Task: estimate the HSE06 result for the F_{i}^0 defect in ClCsF6 (space group R-3) (24-atom supercell).
Answer: calculated maximum bandgap in the neighbourhood of the Fermi energy 3.721 eV, calculated occupied-unoccupied gap 3.721 eV, total spin magnetic moment of the cell 1 μB and highest spin magnetic moment among all atomic sites 0.502 μB

Q: What does r2SCAN+D3(BJ)-ATM+SOC give for the Si_{Ga} defect (site 2 of 2) in Al5Ga3P8 (space group Amm2) (1 of 6 replaced)?
A: The calculated maximum bandgap in the neighbourhood of the Fermi energy is 1.573 eV and the calculated occupied-unoccupied gap is 0.000 eV.

Q: What does DD-RSH-CAM give for Li5NbO5 (space group C2/c)?
A: The calculated maximum bandgap in the neighbourhood of the Fermi energy is 7.522 eV and the calculated occupied-unoccupied gap is 7.522 eV.

Task: estimate the HSE06 result for Te substituting for As (site 1 of 3) in Ga8PAs7 (space group Fmm2) (1 in 21).
Answer: calculated maximum bandgap in the neighbourhood of the Fermi energy 1.358 eV and calculated occupied-unoccupied gap 0.000 eV

Task: estimate the SCAN+rVV10 result for F6FrRh (space group R-3).
Answer: calculated maximum bandgap in the neighbourhood of the Fermi energy 2.459 eV and calculated occupied-unoccupied gap 0.319 eV

Task: estimate the HSE06 result for Os substituting for Fe in CeFe4B4 (space group P42/n) (6.25% Os).
Answer: calculated maximum bandgap in the neighbourhood of the Fermi energy 0.643 eV and calculated occupied-unoccupied gap 0.643 eV

Task: estimate the HSE06+D3(BJ) result for the Vac_{Se}^0 defect (site 3 of 3) in Hf2S5Se3Zr2 (space group Pm) (24-atom supercell) (remark: doubtful: the moment doesn't fit the electron count, so bands are partly filled on this k-mesh).
Answer: calculated maximum bandgap in the neighbourhood of the Fermi energy 0.544 eV, calculated occupied-unoccupied gap 0.000 eV, total spin magnetic moment of the cell 1.5 μB and highest spin magnetic moment among all atomic sites 0.240 μB

Q: What does HISS give for Li substituting for Ge in GeSe2 (space group I-42d) (1 in 10)?
A: The calculated maximum bandgap in the neighbourhood of the Fermi energy is 1.613 eV, the calculated occupied-unoccupied gap is 0.000 eV, the total spin magnetic moment of the cell is 3 μB and the highest spin magnetic moment among all atomic sites is 0.384 μB.
Experiment gives undoped GeSe2 (P21/c) a band gap of 2.74 eV (at an unstated temperature).

Q: What does DD-RSH-CAM give for CsAgSe4 (space group P212121)?
A: The calculated maximum bandgap in the neighbourhood of the Fermi energy is 2.476 eV and the calculated occupied-unoccupied gap is 2.476 eV.
As measured, CsAgSe4 (P212121) has a band gap of 1.63 eV (optical diffuse reflectance).

Task: estimate the HSE06 result for a neutral O vacancy (next to 1 Ga and 1 W) in CuGaW2O8 (space group C2/c) (48-atom cell).
Answer: calculated maximum bandgap in the neighbourhood of the Fermi energy 1.488 eV and calculated occupied-unoccupied gap 1.488 eV

Q: What does r2SCAN+D3(BJ)-ATM give for Hf substituting for Lu in LuF3 (space group Pm-3m) (1 in 8) (remark: doubtful: the moment doesn't fit the electron count, so bands are partly filled on this k-mesh)?
A: The calculated maximum bandgap in the neighbourhood of the Fermi energy is 6.452 eV and the calculated occupied-unoccupied gap is 0.000 eV.

Q: What does HSE06 give for the Vac_{Te}^0 defect (site 3 of 4) in Pb6SSeTe4 (space group P1) (36-atom supercell)?
A: The calculated maximum bandgap in the neighbourhood of the Fermi energy is 0.476 eV and the calculated occupied-unoccupied gap is 0.476 eV.

Task: estimate the HSE06 result for the Hf_{Y} defect in perovskite GaO3Y (25% Hf-doped).
Answer: calculated maximum bandgap in the neighbourhood of the Fermi energy 4.891 eV and calculated occupied-unoccupied gap 0.000 eV

Q: What does DD-RSH-CAM give for Ba2BiNbO6 (space group R-3)?
A: The calculated maximum bandgap in the neighbourhood of the Fermi energy is 3.823 eV and the calculated occupied-unoccupied gap is 3.823 eV.
In experiments on Ba2BiNbO6 (double perovskite, R-3), the band gap is 2.8 eV (film, 300 K, UV-vis-NIR absorption).

Q: What does HSE06 give for CoNaO6WY (space group P2_1)?
A: The calculated maximum bandgap in the neighbourhood of the Fermi energy is 3.323 eV, the calculated occupied-unoccupied gap is 3.323 eV and the highest spin magnetic moment among all atomic sites is 2.688 μB.

Task: estimate the CAM-B3LYP result for CsLiSeO4 (space group F-43m).
Answer: calculated maximum bandgap in the neighbourhood of the Fermi energy 9.232 eV and calculated occupied-unoccupied gap 9.232 eV

Task: estimate the HSE06 result for the Bi_{Sb} defect (4-fold site) in Ba3Cu2Mg2Sb4 (space group P-3m1) (1 of 16 replaced).
Answer: calculated maximum bandgap in the neighbourhood of the Fermi energy 0.746 eV and calculated occupied-unoccupied gap 0.746 eV

Q: What does PBEsol give for the Vac_{Cd}^0 defect (site 2 of 2) in Cd2MgO7Zn4 (space group Cm) (42-atom supercell)?
A: The calculated maximum bandgap in the neighbourhood of the Fermi energy is 0.887 eV and the calculated occupied-unoccupied gap is 0.000 eV.

Q: What does r²SCAN give for O substituting for N (site 3 of 4) in Y6ScInN8 (space group P2/m) (1 in 16)?
A: The calculated maximum bandgap in the neighbourhood of the Fermi energy is 0.917 eV and the calculated occupied-unoccupied gap is 0.000 eV.

Q: What does r²SCAN give for the Ge_{O} defect in Ca4IrO6 (space group R-3c) (1 of 24 replaced)?
A: The calculated maximum bandgap in the neighbourhood of the Fermi energy is 1.457 eV and the calculated occupied-unoccupied gap is 0.084 eV.

Task: estimate the HISS result for InS6Sc3 (space group R3).
Answer: calculated maximum bandgap in the neighbourhood of the Fermi energy 2.883 eV and calculated occupied-unoccupied gap 2.883 eV

Q: What does HSE06 give for AlAs2Ga4Sb3 (space group Cm)?
A: The calculated maximum bandgap in the neighbourhood of the Fermi energy is 1.048 eV and the calculated occupied-unoccupied gap is 1.048 eV.

Q: What does HSE06 give for the F_{O} defect (site 2 of 5) in K2N2O5 (space group P1) (1 of 20 replaced)?
A: The calculated maximum bandgap in the neighbourhood of the Fermi energy is 3.207 eV, the calculated occupied-unoccupied gap is 3.207 eV, the total spin magnetic moment of the cell is 1 μB and the highest spin magnetic moment among all atomic sites is 0.310 μB.

Q: What does r2SCAN+rVV10 give for Pt substituting for In in In2S3 (space group R-3c) (1 in 12)?
A: The calculated maximum bandgap in the neighbourhood of the Fermi energy is 1.222 eV and the calculated occupied-unoccupied gap is 0.000 eV.
In experiments on undoped In2S3 (β, I41/amd), the band gap is 2.0 eV.

Task: estimate the PBE0-1/3 result for the Ge_{Si}^0 defect (site 3 of 9) in Ge2Si13Sn (space group Cm) (32-atom supercell).
Answer: calculated maximum bandgap in the neighbourhood of the Fermi energy 1.827 eV and calculated occupied-unoccupied gap 1.827 eV

Q: What does PBEsol give for Al2GaIn3P6 (space group Cm)?
A: The calculated maximum bandgap in the neighbourhood of the Fermi energy is 1.270 eV and the calculated occupied-unoccupied gap is 1.270 eV.

Task: estimate the M08-HX result for O6Ru2Sr (space group P-31m) (remark: doubtful: the cells may be in different spin or electronic states, so their differences needn't come from the stated change).
Answer: calculated maximum bandgap in the neighbourhood of the Fermi energy 2.477 eV
In the lab, O6Ru2Sr (P-31m) shows a band gap of 0.4 eV (single crystal, 10 K, Ru L3 RIXS).

Q: What does r2SCAN+D3(BJ) give for CdHgS3Zn (space group P1)?
A: The calculated maximum bandgap in the neighbourhood of the Fermi energy is 1.162 eV and the calculated occupied-unoccupied gap is 1.162 eV.

Q: What does HSE06 give for Cd2Hg3Te7Zn2 (space group P1)?
A: The calculated maximum bandgap in the neighbourhood of the Fermi energy is 0.891 eV and the calculated occupied-unoccupied gap is 0.891 eV.

Task: estimate the r²SCAN result for the Bi_{Te} defect (next to 6 Li and 3 Na) in LiNaTe (space group P-62m) (16.7% Bi-doped).
Answer: calculated maximum bandgap in the neighbourhood of the Fermi energy 2.591 eV and calculated occupied-unoccupied gap 0.000 eV

Q: What does DD-RSH-CAM give for a neutral O interstitial in In3AlN4 (space group Amm2) (32-atom cell)?
A: The calculated maximum bandgap in the neighbourhood of the Fermi energy is 1.503 eV and the calculated occupied-unoccupied gap is 1.503 eV.

Q: What does HSE06 give for a neutral As vacancy (site 3 of 4) in In5Al2As7 (space group I-4m2) (28-atom cell)?
A: The calculated maximum bandgap in the neighbourhood of the Fermi energy is 0.227 eV and the calculated occupied-unoccupied gap is 0.000 eV.